Within rev-vdW-DF2, Cd2Al2Se3Te2 (P-3m1) is found to have an atomic volume of 27.5 Å^3/atom. KAg2TlSe2 (#164) was studied in PET-OMat-S (machine-learned potential), where its atomic volume equals 28.0 Å^3/atom. Au7Al (#139) was studied in DFT-r2SCAN, where its atomic volume equals 17.2 Å^3/atom. BeZnTe2 (#8) was studied in MACE-MPA-0 (machine-learned potential), where its atomic volume equals 26.3 Å^3/atom. Within DFT-PBEsol, Sr4AgCu3 (#25) (-1% uniaxial strain along [100]) is found to have an atomic volume of 27.8 Å^3/atom. Within DFT-PBEsol, PbSrCrSnO6 (#216) is found to have an atomic volume of 12.3 Å^3/atom. Within TM, InAl5As4P2 (P3m1) (at 6 GPa) is found to have an atomic volume of 21.2 Å^3/atom. Within DFT-r2SCAN, Ti2InN (R3m) (-3% biaxial strain in the (11-20) plane) is found to have an atomic volume of 13.8 Å^3/atom. InAlPAs (#109) was studied in DFT-PBEsol, where its atomic volume equals 19.6 Å^3/atom. TiMoTaC3 (#156) (-2% uniaxial strain along [0001]) was studied in DFT-r2SCAN, where its atomic volume equals 10.5 Å^3/atom. Fe2Pb (#164) was studied in PET-OMat-S (machine-learned potential), where its atomic volume equals 16.1 Å^3/atom. Mn8Ge (#139) was studied in DFT-PBEsol, where its atomic volume equals 10.7 Å^3/atom. Within DFT-r2SCAN, Ca4RhIn3 (Pmm2) is found to have an atomic volume of 28.4 Å^3/atom. NbPd2 (Immm) was studied in CHGNet 0.3.0 (machine-learned potential), where its atomic volume equals 16.0 Å^3/atom. AgHgSI (#51) was studied in PET-OMat-S (machine-learned potential), where its atomic volume equals 30.9 Å^3/atom. As measured, it has a volume of 29.06 Å³/atom (diffraction). Within DFT-PBEsol, PtPd2Ga (#123) is found to have an atomic volume of 14.5 Å^3/atom. Within rev-vdW-DF2, C3BrN (#11) is found to have an atomic volume of 18.6 Å^3/atom. TiCo6Ge6 (#191) (-2.25% uniaxial strain along [0001]) was studied in PET-OMat-S (machine-learned potential), where its atomic volume equals 12.9 Å^3/atom. CrPt3 (#139) (spins alternating (100) planes) was studied in DFT-PBEsol, where its atomic volume equals 14.4 Å^3/atom. Experimentally, CrPt3 (Pm-3m) has a volume of 14.52 Å³/atom (diffraction). Mn4Hg2S5Se (P3m1) was studied in DFT-r2SCAN, where its atomic volume equals 24.1 Å^3/atom. TaNbPd6 (#11) (at 8 GPa) was studied in DFT-r2SCAN, where its atomic volume equals 14.8 Å^3/atom. Within r²SCAN+D3(BJ), C10H8Br2Cl2N2Pd (#2) (at 1 GPa) is found to have an atomic volume of 12.7 Å^3/atom. When C10H8Br2Cl2N2Pd (P-1) at ambient pressure is measured, the volume is 14.00 Å³/atom (150 K, diffraction). PdNi6In3Sn2 (#164) was studied in SevenNet-l3i5 (machine-learned potential), where its atomic volume equals 15.3 Å^3/atom. Zn2Ni12CuAg (#65) (-0.75% biaxial strain in the (001) plane) was studied in PET-OMat-S (machine-learned potential), where its atomic volume equals 11.4 Å^3/atom.